Computed values

compound	space group	system	experimental value	method	result
monoclinic intermetallic TaMo2Cu2Al6	Cm, no. 8	(001) biaxial strain, ε∥ = +1.6%, ε⊥ = 0	-	PBE	⟨dNN⟩ 2.639 Å; smallest first-neighbour distance of molybdenum 2.632 Å; maximum distance from Mo to its first-shell neighbors 3.003 Å
cubic lead titanium tin oxide Pb2TiSnO6	Fm-3m, no. 225	-	-	PBEsol	CBM effective mass 0.29 m₀
Sc4InN5	Immm	-0.8% biaxial strain in the (010) plane	-	PBE	lattice parameter a 3.204 Å; b-axis length 4.584 Å; lattice parameter c 15.96 Å; ρ 5.167 g/cm³; ⟨dNN⟩ 2.234 Å; smallest first-neighbour distance of indium 2.292 Å
monoclinic titanium palladium silicide TiPdSi2	P2_1/m, no. 11	+3.6% [001]/[010] shear strain	-	PBEsol	⟨dNN⟩ 2.417 Å; smallest first-neighbour distance of titanium 2.553 Å; maximum distance from Ti to its first-shell neighbors 2.735 Å
tetragonal cerium molybdenum silicide CeMoSi	P4/nmm, no. 129	-	-	PW91	density of states within about 0.2 eV of the Fermi energy 2.224 states/eV per atom
hexagonal intermetallic Cr3Fe3Sn2	P-6m2, no. 187	-	-	MACE-MPA-0 (machine-learned potential)	bulk modulus B 109 GPa
monoclinic tantalum vanadium oxide TaVO5	P2_1/m, no. 11	-	TaVO5 (Pnma): volume 16.19 Å³/atom (diffraction)	PET-MAD-S 1.6 (machine-learned potential)	atomic volume 13 Å³/atom
monoclinic Cu2Al2S3Se	C2, no. 5	-	-	GW (G₀W₀@PBE)	calculated Eg 2.3 eV
rhombohedral tungsten molybdenum sulfide WMoS4	R3m, no. 160	(0001) biaxial strain, ε∥ = +3%, ε⊥ = 0	-	PBE+D3(BJ)	harmonic mean of the directional hole effective masses 0.601 m₀; elastic strain energy 26.40 meV atom⁻¹; average in-plane normal stress (+ tensile, − compressive) 7.951 GPa
tetragonal strontium zirconium titanium oxide Sr2ZrTiO6	I4/m, no. 87	(100) plane strained biaxially by -0.75%	-	PBEsol	lattice parameter c 8.024 Å; ρ 5.390 g/cm³; ⟨dNN⟩ 2.089 Å; smallest first-neighbour distance of zirconium 2.064 Å; maximum distance from Zr to its first-shell neighbors 2.077 Å; out-of-plane strain normal to (100) 0.568 %
trigonal cadmium mercury zinc selenide CdHgZn2Se4	P3m1, no. 156	-	-	Stillinger-Weber (force field)	frequency of the lowest Γ-point optical mode (negative values denote imaginary frequencies) 41.19 cm^-1
BaSrZrTiO6	Pmmm	-	-	rVV10+U	atomic volume 14 Å³/atom
VReS4	-	sheet, on the lattice of MoReS4	-	rSCAN	electron affinity (EA) 5.0 eV
vanadium telluride VTe2	-	sheet	-	PW91	vacuum work function 4.5 eV
icosahedral boron arsenide (B6As)	-	-	-	PET-MAD-S 1.6+D3(BJ) (machine-learned potential)	atomic volume 9 Å³/atom
Ba2SI2	Ibam	+3% uniaxial strain along [010]	-	HSE06@PBE	calculated Eg 3.6 eV